Simulation summary

Formula & Symmetry & System & experiment & Functional & Cell volume per atom [A^3/atom] \\
\hline
MoAg₂O₄ & #70 & - & MoAg2O4 (Fd-3m): volume = 14.45 Å³/atom (298 K, diffraction) & PBE & 18 \\
CoNiKSe₂ & #119 & - & - & r²SCAN & 21 \\
VKF₃ & #176 & - & VKF3 (Pm-3m): volume = 14.10 Å³/atom (diffraction) & PBE & 16 \\
AlBe₈Mo₃ & #160 & - & - & r²SCAN & 10 \\
BaMg(SO4)2 & P-3m1 & - & - & r²SCAN & 14 \\
ClF₅ & #62 & no spin & - & r²SCAN & 14 \\
Mn₃MgTe₄ & #43 & - & - & r2SCAN+rVV10 & 25 \\
Sr2Al2SiO7 & P21 & - & - & r²SCAN & 13 \\
NiK₂P₂ & #63 & - & volume = 24.76 Å³/atom (diffraction) & r2SCANh & 24 \\
CdCs₂IBr₃ & #11 & - & - & r2SCAN+rVV10 & 41 \\
CuCsBr₂ & #63 & - & - & r²SCAN & 31 \\
CaFeO3 & Imma & - & - & r2SCAN+U & 11 \\
NaKS₂ & #194 & - & - & r²SCAN & 27 \\
LaZrPN4 & Cmcm & - & - & r2SCAN+rVV10 & 13 \\
Cu₁₁O₆ & #12 & - & - & r²SCAN & 13 \\
RuNiF₈ & #12 & - & - & r²SCAN & 12 \\